1. trigonal RbNaPb2Sb2 (P3m1): PET-OMat-S (machine-learned potential) volume 38.2 Å³/atom
2. Rh2I5Br (Cm): rev-vdW-DF2 volume 32.7 Å³/atom
3. tetragonal MgFe2Pd9 (I4/mmm): PET-OMat-S (machine-learned potential) volume 14.9 Å³/atom
4. tetragonal Pr2Zr2O5S2 (I4/mmm), +3% (001) biaxial strain: PET-OMat-S (machine-learned potential) volume 18.5 Å³/atom
5. tetragonal Zr2MnZn (P4/mmm), under 2.5 GPa: r2SCAN+rVV10 volume 16.7 Å³/atom
6. orthorhombic BaPbNCl (Pmm2), under 6 GPa: hybrid DFT (HSE06) volume 24.0 Å³/atom
7. trigonal BaEuIrZn6 (P3m1): DFT (r2SCAN) volume 20.2 Å³/atom
8. C6H14N4O4Te2 (P-1): vdW-DF3-opt1 volume 11.2 Å³/atom
9. trigonal BaSnCu2P2 (P-3m1): SevenNet-0 (machine-learned potential) volume 20.9 Å³/atom
10. trigonal Hf2Ni3CuAl2 (P3m1), under 3 GPa: DFT (PBEsol) volume 14.0 Å³/atom
11. tetragonal TaPt6Sn (P4/mmm), -1.5% (001) biaxial strain: PET-OMat-S (machine-learned potential) volume 16.2 Å³/atom
12. orthorhombic LaGe (Cmcm): PET-MAD-S 1.6 (machine-learned potential) volume 26.7 Å³/atom
13. monoclinic Rb2Li2HfTe4 (C2/m): PET-OMat-S (machine-learned potential) volume 32.0 Å³/atom
14. FeSi-type CrSi, -1.5% (111) biaxial strain: DFT (r2SCAN) volume 11.6 Å³/atom [observed: unstrained CrSi (P213): volume 12.33 Å³/atom (diffraction)]
15. cubic Cs3NaNb4O12 (Im-3m): SevenNet-0 (machine-learned potential) volume 14.1 Å³/atom
16. hexagonal WSe2 (P-6m2), under 8 GPa: DFT (LDA) volume 19.1 Å³/atom [observed: WSe2 (P63/mmc) at ambient pressure: volume 20.26 Å³/atom (diffraction)]